Simulation summary

## CoCd<sub>4</sub>In<sub>7</sub>Sn<sub>4</sub>As<sub>16</sub> (I-4)
r²SCAN+rVV10 results
maximum local moment m<sub>max</sub>: 1.99 Bohr magnetons
J<sub>s</sub>: 0.03 T
magnitude of the spin polarization at the Fermi level: 89 %
FM stabilisation energy against the most favourable competing order: 16 meV per magnetic atom

## Ca3Al8IrO16 (Cm)
r²SCAN results
remark: the magnetic order is undecided
maximum local moment m<sub>max</sub>: 2.00 Bohr magnetons
J<sub>s</sub>: 0.12 T
FM stabilisation energy against the most favourable competing order: -1 meV per magnetic atom

## MnCoNiSn (P4/nmm)
r²SCAN results
maximum local moment m<sub>max</sub>: 3.66 Bohr magnetons
J<sub>s</sub>: 1.14 T
magnitude of the spin polarization at the Fermi level: 15 %
FM stabilisation energy against the most favourable competing order: 55 meV per magnetic atom
observed: MnCoNiSn (F-43m): saturation moment per atom = 1.2 μB (5 K, magnetisation isotherm to 50 kOe)

## ScTi<sub>3</sub>As<sub>2</sub> (I4mm)
r²SCAN results
maximum local moment m<sub>max</sub>: 0.51 Bohr magnetons
J<sub>s</sub>: 0.00 T
magnitude of the spin polarization at the Fermi level: 0.00 %
FM stabilisation energy against the most favourable competing order: -17 meV per magnetic atom

## Sr4Cu2O7 (C2/m)
r²SCAN results
maximum local moment m<sub>max</sub>: 0.24 Bohr magnetons
J<sub>s</sub>: 0.00 T
magnitude of the spin polarization at the Fermi level: 0.00 %
FM stabilisation energy against the most favourable competing order: -15 meV per magnetic atom

## Fe2TiO5 (C2/c)
r²SCAN+U results
maximum local moment m<sub>max</sub>: 3.84 Bohr magnetons
J<sub>s</sub>: 0.00 T
FM stabilisation energy against the most favourable competing order: -151 meV per magnetic atom

## CaTi3Bi4 (P-3m1)
r²SCAN results
remark: the magnetic order is undecided
maximum local moment m<sub>max</sub>: 0.90 Bohr magnetons
J<sub>s</sub>: 0.15 T
magnitude of the spin polarization at the Fermi level: 16 %
FM stabilisation energy against the most favourable competing order: 0.0 meV per magnetic atom

## Fe<sub>5</sub>SiB<sub>2</sub> (I4/mcm)
revTPSS results
maximum local moment m<sub>max</sub>: 2.09 Bohr magnetons
J<sub>s</sub>: 1.38 T
magnitude of the spin polarization at the Fermi level: 34 %
FM stabilisation energy against the most favourable competing order: 24 meV per magnetic atom
observed: net moment = 1.13 μB/atom (at 5 K, from the magnetisation in 5 T, on a polycrystal)

## Fe<sub>2</sub>Zn<sub>5</sub> (C2/m)
r²SCAN results
maximum local moment m<sub>max</sub>: 2.78 Bohr magnetons
J<sub>s</sub>: 0.00 T
magnitude of the spin polarization at the Fermi level: 0.00 %
FM stabilisation energy against the most favourable competing order: -22 meV per magnetic atom

## Y<sub>2</sub>Co<sub>2</sub>Cu (Immm)
r²SCAN results
maximum local moment m<sub>max</sub>: 1.46 Bohr magnetons
J<sub>s</sub>: 0.00 T
magnitude of the spin polarization at the Fermi level: 0.00 %
FM stabilisation energy against the most favourable competing order: -14 meV per magnetic atom

## Pr5PdSb2 (Pnma)
r²SCAN+rVV10 results
remark: 4f moments left out; the magnetic order is undecided
maximum local moment m<sub>max</sub>: 0.08 Bohr magnetons
J<sub>s</sub>: 0.03 T
magnitude of the spin polarization at the Fermi level: 21 %
FM stabilisation energy against the most favourable competing order: 2 meV per magnetic atom

## Co<sub>3</sub>Al<sub>2</sub>Si (P4/mmm)
r²SCAN results
maximum local moment m<sub>max</sub>: 0.69 Bohr magnetons
J<sub>s</sub>: 0.25 T
magnitude of the spin polarization at the Fermi level: 62 %
FM stabilisation energy against the most favourable competing order: 13 meV per magnetic atom

## CoBe<sub>3</sub> (I4/mmm)
r²SCAN results
maximum local moment m<sub>max</sub>: 1.07 Bohr magnetons
J<sub>s</sub>: 0.35 T
magnitude of the spin polarization at the Fermi level: 99 %
FM stabilisation energy against the most favourable competing order: 13 meV per magnetic atom

## W15CoRu48 (Fmm2)
r²SCAN results
remark: the magnetic order is undecided
maximum local moment m<sub>max</sub>: 1.29 Bohr magnetons
J<sub>s</sub>: 0.00 T
magnitude of the spin polarization at the Fermi level: 0.00 %
FM stabilisation energy against the most favourable competing order: -1 meV per magnetic atom

## Hf<sub>7</sub>RuO<sub>16</sub> (P1)
r²SCAN results
maximum local moment m<sub>max</sub>: 1.11 Bohr magnetons
J<sub>s</sub>: 0.00 T
FM stabilisation energy against the most favourable competing order: -2 meV per magnetic atom

## Cu<sub>16</sub>Zn<sub>7</sub>NiSn<sub>8</sub>Se<sub>24</sub>S<sub>8</sub> (P1)
r²SCAN results
maximum local moment m<sub>max</sub>: 1.22 Bohr magnetons
J<sub>s</sub>: 0.00 T
FM stabilisation energy against the most favourable competing order: -2 meV per magnetic atom